DFT results

## zinc selenide (ZnSe), biaxially strained by +1% in the (110) plane
LDA results
calculated bandgap energy: 1.25 eV
lab value: unstrained ZnSe (cubic, F-43m): band gap 2.6 eV

## CuAu-ordered Ga2AsP [P-4m2]
HSE06@PBE results
calculated bandgap energy: 1.84 eV
lab value: Ga2AsP (alloy, F-43m): band gap 2.0 eV (300 K)

## wurtzite cadmium sulfide, 1 GPa
HSE06 results
calculated bandgap energy: 2.04 eV
lab value: CdS (P63mc) at ambient pressure: band gap 2.42 eV

## tetragonal Pb2SnS3 [I4/mmm]
PBE results
calculated bandgap energy: 0.00 eV